[DFT-PBEsol] HgZn4Te4S in I-4, #82: formation energy = -0.4 eV per atom
[EAM (force field)] MoCo3 in I4/mmm, #139, with the lattice vectors of MoPt3: lowest optical phonon at the zone centre (negative if imaginary) = 96.41 cm⁻¹
[DFT-PBEsol] Zr2AuAl3 in R-3m: bulk modulus = 134 GPa
[GW (G0W0@HSE06)] LiBGeO4 in I-4, #82: theoretical band gap = 8.5 eV
[DFT-PBEsol] In3Cr2NiO6 in C2/m, #12 (remark: not the ground state): magnetic moment = 0.6 μB per atom
[r²SCAN+SOC] A15 V3Au in Pm-3n, -0.8% biaxial strain in the (110) plane: volume = 14 Å³ per atom; vs expt.: unstrained V3Au (Pm-3m): volume 15.57 Å³/atom (diffraction)
[DFT (LDA)] YTiF6 in Fm-3m, #225: formation energy = -3.9 eV per atom
[DFT-r2SCAN] AuAsO2 in P21/m, -0.8% biaxial strain in the (001) plane: volume = 16 Å³ per atom
[DFT-PBEsol] Na3AlAsP in C2/m, #12: volume = 23 Å³ per atom
[DFT-PBEsol] TiRu3 in P63/mmc, #194: density of states within about 0.2 eV of the Fermi level = 1.155 states/eV per atom
[SOGGA] Sr2CaSe3 in P-3m1, #164: volume = 28 Å³ per atom
[MVS] Fe3Zn in P-6m2, #187: density of states within about 0.2 eV of the Fermi level = 0.830 states/eV per atom, mean Fermi velocity = 2.748 10⁵ m/s
[DFT-PBEsol] In4TeS3 in Pm, #6: longitudinal speed of sound in a polycrystal = 3.208 km/s, transverse speed of sound in a polycrystal = 1.861 km/s, elastic Debye temperature = 209.5 K
[DFT-PBEsol] Pt4AuCu in P4/mmm: bulk modulus = 245 GPa
[RPA@r²SCAN] NaLiSO4 in I-4, #82: formation energy = -2.0 eV per atom
[DFT-r2SCAN] β-HfMo2O8 in C2/c: static dielectric constant = 13
[TASK] Sc5InN6 in Pmmm, #47: hole mass (harmonic mean over directions) = 0.428 m_e
[DFT-r2SCAN] InSbO3 in R3m, #160, 4.5 GPa: lattice constant a = 5.907 Å, lattice constant c = 7.436 Å, density = 6.309 g/cm³, mean distance to the nearest neighbour = 2.010 Å, shortest distance from Sb to its first shell of neighbours = 1.996 Å, longest distance from Sb to its first shell of neighbours = 1.996 Å
[r²SCAN+D3(BJ)] CdSn3O4 in Amm2, #38: lowest optical phonon at the zone centre (negative if imaginary) = 74.75 cm⁻¹
[vdW-DF-cx] CsAuTe3 in C2/c, #15 (remark: doubtful: it includes the strain energy of another functional's geometry): formation energy = -0.4 eV per atom
[DFT-r2SCAN] Sc2InAlN4 in P4mm, #99, +0.75% (001) biaxial strain: volume = 11 Å³ per atom
[DFT-HSE06] MoB2 in P63/mmc, #194: lowest optical phonon at the zone centre (negative if imaginary) = 123.4 cm⁻¹
[DFT-r2SCAN] InAl4N5 in R-3m, #166: lattice constant a = 2.941 Å, lattice constant c = 36.41 Å, density = 5.346 g/cm³, mean distance to the nearest neighbour = 2.064 Å, shortest distance from In to its first shell of neighbours = 2.252 Å, longest distance from In to its first shell of neighbours = 2.252 Å
[DFT-HSE06] Y3PdAg2 in P4/mmm (remark: without LO-TO splitting): highest zone-center phonon = 156 cm⁻¹
[DFT-PBEsol] Pb4PBiO in I4mm, #107: lowest optical phonon at the zone centre (negative if imaginary) = -71.55 cm⁻¹
[DFT-PBEsol] Hf4Fe in I4/m, #87, 6 GPa: volume = 18 Å³ per atom
[DFT-r2SCAN] Cd3SnS4 in P4/mmm, #123: density of states within about 0.2 eV of the Fermi level = 0.099 states/eV per atom
[MACE-MPA-0 (machine-learned potential)] CaAg2SiSe4 in I222, #23 (remark: doubtful: it relaxed to a cell whose proportions differ from the given one's by over 8%): formation energy = -0.7 eV per atom
[PBE0] Cu4Zn2Si2Se5S3 in P1: theoretical band gap = 2.8 eV
[DFT-HSE06] Pt3CdAg in P2/m, #10: volume = 16 Å³ per atom
[DFT-PBEsol] InAl2N3 in Imm2, #44, +0.5% (010) biaxial strain: energy relative to the unstrained cell = 0.593 meV/atom, mean in-plane stress, positive in tension = 1.813 GPa
[DFT-PBEsol] V6Mo3ZnSn2 in Immm, #71: magnetic moment = 0.3 μB per atom